DFT (PBEsol) predicts that Cd2Pb4S3Se3 (C2/m, #12) (+2.25% uniaxial deformation along [010], cell otherwise fixed) has a strain-induced change in total energy of 3.876 meV/atom and an applied uniaxial stress (σ > 0 for tension) of 2.153 GPa.
hybrid DFT (HSE06) predicts that AlLa3O (Pm-3m, #221) ([110]–[001] shear strain: +3.38%) has a DOS within ~0.2 eV of EF of 0.456 states/eV per atom, a strain-induced change in total energy of 3.078 meV/atom and a shear stress of 1.249 GPa.
vdW-DF2 predicts that N3Ti5W (P3m1, #156) has a formation energy from the elements of -0.98 eV atom⁻¹.
DD-RSH-CAM predicts that Mg3SSe2 (Immm, #71) (+2% (001) biaxial strain, out-of-plane dimension fixed) has a calculated bandgap energy of 3.07 eV.
MS-PBEl gives OTa (P4/nmm, #129) a volume of 11.5 Å^3/atom. In experiments on OTa (Fm-3m), the volume is 10.81 Å³/atom (diffraction).
HSE12s gives HfInSc2 (P4/mmm, #123) a calculated bandgap energy of 0.00 eV.
hybrid DFT (HSE06) predicts that Mo4N6VZr (R3, #146) has a formation energy from the elements of -0.58 eV atom⁻¹.
hybrid DFT (HSE06) predicts that Pb2SeSn2Te3 (R3m, #160) (ε_biax = -0.5% in the (0001) plane) has a volume of 32.0 Å^3/atom.